Simulation summary

Measurements on ZrGa3 (I4/mmm) find a volume of 17.21 Å³/atom (diffraction). LAK predicts that ZrGa₃ [Pm-3m] has an atomic volume of 17.9 Å^3/atom.

EAM (force field) predicts that AuCu₆ [R-3m] (uniaxial strain ε = -1.5% along [0001]) has a ΔE vs. the undeformed cell of 1.522 meV/atom and a uniaxial tensile stress (negative in compression) of -2.526 GPa.

TPSS gives MgHgZn6S8 [P3m1] a CBM effective mass of 0.22 m₀.

DFT (r2SCAN) predicts that FeB-type YNi [Pnma] has a density of states N(E) averaged over approximately EF ± 0.2 eV of 0.674 states/eV per atom.

DFT (PBEsol) predicts that Na₆SiWO₈ [P2] ((100) plane strained biaxially by -0.5%) (remark: doubtful) has a directionally averaged hole effective mass (harmonic mean) of 2.922 m₀.

DFT (r2SCAN) predicts that SnBi₂S₂Te₂ [I-4m2] has a calculated energy gap of 0.00 eV.

DFT (r2SCAN) gives Sc₂YN₃ [Immm] (remark: doubtful) a CBM effective mass of 0.23 m₀.

Measurements on HgI2 (P42/nmc) find a band gap of 2.13 eV. GW (G0W0@PBE) gives α-HgI₂ [P4₂/nmc] a calculated energy gap of 1.88 eV.

DFT (PBEsol) predicts that HfZr₃N₄ [Cmmm] has an incompressibility of 274 GPa.

optB88-vdW gives Re₂V₂S₇Se [Pm] a density of states N(E) averaged over approximately EF ± 0.4 eV of 0.547 states/eV per atom.

In the lab, unstrained ZnSe (sphalerite, F-43m) shows a band gap of 2.58 eV (at Γ). DFT (PBE) gives cubic ZnSe ((110) plane strained biaxially by -2.25%) a calculated energy gap of 1.17 eV.

PET-OMat-S (machine-learned potential) predicts that CoIrSi₄ [R-3m] has an incompressibility of 162 GPa.

optB86b-vdW gives Heusler TiNi₂In ((001) plane strained biaxially by -0.75%) a calculated energy gap of 0.00 eV.

WC gives Fe₂Ni [Fd-3m] an atomic volume of 11.2 Å^3/atom.

DFT (LDA) predicts that Ti₃Mo₃Al₂C₄ [P-3m1] has a density of states N(E) averaged over approximately EF ± 0.4 eV of 0.388 states/eV per atom.

DFT (PBE) predicts that Mn3Ir [P63/mmc] has a lowest optical-branch frequency at the BZ center (negative for an imaginary mode) of 33.95 cm-1.